Within GW (G0W0@PBE), K2Sn2AsSb [P3m1] (remark: doubtful: the step to a band edge, which was taken from another method's bands, may not hold here) is found to have a computed min. direct gap of 0.327 eV.
As measured, unstrained In0.5Ga0.5P (alloy, F-43m) has a band gap of 1.9 eV (295 K). Within GGA-PBEsol, ordered In<sub>0.5</sub>Ga<sub>0.5</sub>P [P3m1] (biaxially strained by -4.5% in the (0001) plane, cell otherwise fixed) is found to have a computed min. direct gap of 0.953 eV.